Simulation summary

formula	space group	system	functional	cell volume per atom [Å^3/atom]	measured
monoclinic CoPd₃Ge₂Si₂	Pm, #6	at 9 GPa	PBEsol	14	-
tetragonal CsLaMoO₅ (cesium lanthanum molybdenum oxide)	P4/nmm, #129	at 9 GPa	PBEsol	16	-
SiGe	Pmma	-	Tersoff (force field)	21	-
trigonal LaYO₃ (lanthanum yttrium oxide)	P3m1, #156	-	PBE	15	-
trigonal In₂B₄NSb₅	P3m1, #156	-	LDA	19	-
rhombohedral Ge₇Si₃	R3m, #160	-	GFN1-xTB (tight binding)	24	-
Li4Co3OF8	Cm	-	r2SCAN	9	-
hexagonal TaPbSe₂ (tantalum lead selenide)	P-6m2, #187	-	PBEsol	24	volume 23.96 Å³/atom (diffraction)
tetragonal Ru-Al compound Ru₂Al₃	I4/mmm, #139	-	PET-MAD-S 1.6 (machine-learned potential)	14	-
cubic Cd₃ZnS₄ (cadmium zinc sulfide)	P-43m, #215	-	Stillinger-Weber (force field)	24	-
Ni3P	Pm-3m	-	PET-OMat-S (machine-learned potential)	11	Ni3P (I-4): volume 10.98 Å³/atom (diffraction)
α-SnSe	-	-	rVV10	29	SnSe (Fm-3m): volume 27.27 Å³/atom (diffraction)